SnPt$_{2}$S$_{2}$Te$_{2}$Se$_{2}$, free-standing 2D crystal by LDA => formation energy -0.35 eV/atom
Ga$_{2}$PSb (space group P3m1) by PBE => lattice constant a 4.131 Å, lattice constant c 6.836 Å, density 4.802 g/cm³, mean distance to the nearest neighbour 2.470 Å, shortest distance between two atoms 2.394 Å
4H-SnS2 (space group P63mc), sheet, 3 layers by PBE+D3(BJ) => cleavage energy 0.33 J/m2
(11-20) Al$_{2}$CS surface (space group R3m), 5.2 Å thick by PBEsol (remark: doubtful: it includes the strain energy of another functional's geometry) => surface energy 1.44 J/m2
(1 0 0) TiNbGe$_{2}$Si$_{2}$ surface (space group C2), 8.5 Å thick by PBE => work function 4.21 eV
Pb$_{2}$SSe (space group R-3m) by optB88-vdW => formation energy -0.67 eV/atom
(11-20) GeSiC surface (space group P3m1), 5.0 Å thick by PBE => work function 4.62 eV
Co$_{4}$MnW$_{3}$P$_{4}$ (space group Pm) by PBE => net magnetic moment 0.32 μB/atom
Pb$_{3}$Sn$_{3}$S$_{3}$TeSe$_{2}$ (space group Cm) by PBEsol => highest zone-centre vibration of the computed cell 180.2 cm⁻¹, energy of mixing from PbSnSSe and PbSnSTe in the R3m structure 6.762 meV/atom
W2NbReS8, sheet by HSEsol => electron affinity 4.03 eV
Nb2Cr2CN (space group P4mm), (110) surface, 6.4 Å film by PBE (remark: doubtful: it includes the strain energy of another functional's geometry) => surface energy 1.99 J/m2
Si3H, sheet, with Cl for the outermost H by WC => ionization energy 5.65 eV
(0 0 1) rutile HfO$_{2}$ surface, 9.7 Å thick by vdW-DF-C09 => electron affinity 1.99 eV; vs lab value: HfO2 (phase not stated): electron affinity = 2.7 eV
Ag$_{6}$GaSn (space group P-6m2) by r²SCAN => formation energy 0.03 eV/atom
Hg$_{2}$MgSTe$_{2}$ (space group Imm2) by PBEsol => volume 30.5 Å³/atom
AgCuNiSn (space group Pmn21), (100) surface, 4.5 Å film by PBE => mean distance to the nearest neighbour 2.639 Å, distance between the film's outermost nuclei 2.857 Å, shortest distance between two atoms 2.607 Å
Ag$_{5}$CuSn$_{2}$ (space group Pmm2) by PW91 => density of states within about 0.4 eV of the Fermi level 0.265 states/eV per atom
In3Al2GaN6 (space group P31m) by PBE => volume 13.5 Å³/atom
Cu3Sn (space group P63/mmc), (0001) surface, 4.3 Å film by PBE+D3 => work function 4.39 eV
H$_{2}$CdO$_{2}$, P on the O site (PO) in a sheet, 25% P doping by PBE (remark: doubtful) => work function 2.60 eV
PtCuSn$_{2}$ (space group Pnnm) by PET-OMat-S (machine-learned potential) => bulk modulus 108 GPa
Pt$_{2}$CoNiGa$_{3}$Al$_{3}$ (space group Pm) by r²SCAN => density of states within about 0.4 eV of the Fermi level 0.327 states/eV per atom
MnBi$_{2}$Te$_{4}$ (space group R-3m), free-standing 2D crystal, N = 2 layers by TPSS => theoretical band gap 0.59 eV; vs lab value: MnBi2Te4 (R-3m): band gap = 0.06 eV (film, 2 layers, 7 eV laser ARPES)
willemite-II Si$_{3}$N$_{4}$, neutral interstitial H atom (H$_\text{i}$), 28-atom simulation cell, Si-rich chemical potentials by LAK (remark: doubtful: it includes the strain energy of another functional's geometry) => formation energy 4.18 eV